Calculated properties

formula; symmetry; system; measured; theory; remark; result
trigonal magnesium antimonide; -; temperature: 300; thermal conductivity = 1.55 W/(m K) (single crystal, in the basal plane, steady state below 300 K); r²SCAN+rVV10; -; "r2SCAN Boltzmann-transport lattice thermal conductivity κl along the best-conducting direction at 300 K 1.60 W/(m·K); directionally averaged lattice thermal conductivity κl at 300 K for a monoisotopic composition (Peierls–Boltzmann equation, r2SCAN) 1.58 W/(m·K); four-phonon (4ph) share of scattering among the phonons responsible for heat transport at 300 K from the Peierls–Boltzmann equation in r2SCAN 13.3 %; thermal-conductivity-weighted median phonon mean free path at 300 K from r2SCAN BTE calculations 7.7 nm; lattice thermal conductivity κa at 300 K from r2SCAN BTE calculations 1.55 W/(m·K); κ_lat,b (300 K, BTE, r2SCAN) 1.55 W/(m·K)"
Cd₂BeTe₃; Cc, monoclinic; -; -; r²SCAN+rVV10; -; r2SCAN Boltzmann-transport lattice thermal conductivity κl along the best-conducting direction at 300 K 4.47 W/(m·K)
SrZnPF; P4/nmm, tetragonal; -; -; r2SCAN; -; r2SCAN Boltzmann-transport lattice thermal conductivity κl along the best-conducting direction at 300 K 6.75 W/(m·K)
ordered In₀.₅Ga₀.₅AlO₃; C2/c, monoclinic; -; -; r2SCAN; -; r2SCAN Boltzmann-transport lattice thermal conductivity κl along the best-conducting direction at 300 K 7.70 W/(m·K)
KNbSe₂; P6₃/mmc, hexagonal; -; -; r²SCAN+rVV10; -; r2SCAN Boltzmann-transport lattice thermal conductivity κl along the best-conducting direction at 300 K 9.55 W/(m·K)
SrZnBr4; I41/a; -; -; r2SCAN; -; r2SCAN Boltzmann-transport lattice thermal conductivity κl along the best-conducting direction at 300 K 0.91 W/(m·K)
ordered KTe₀.₅Se₁.₅; P2₁/c, monoclinic; -; -; r²SCAN+rVV10; -; r2SCAN Boltzmann-transport lattice thermal conductivity κl along the best-conducting direction at 300 K 0.83 W/(m·K)
Y3VO6; Cmc21; temperature: 300; -; r2SCAN; without scattering by spins; "r2SCAN Boltzmann-transport lattice thermal conductivity κl along the best-conducting direction at 300 K 5.97 W/(m·K); directionally averaged lattice thermal conductivity κl at 300 K for a monoisotopic composition (Peierls–Boltzmann equation, r2SCAN) 4.49 W/(m·K); lattice thermal conductivity κa at 300 K from r2SCAN BTE calculations 4.29 W/(m·K); κ_lat,b (300 K, BTE, r2SCAN) 3.21 W/(m·K); lattice thermal conductivity κL in the c direction at 300 K from the phonon BTE with the r2SCAN functional 5.97 W/(m·K)"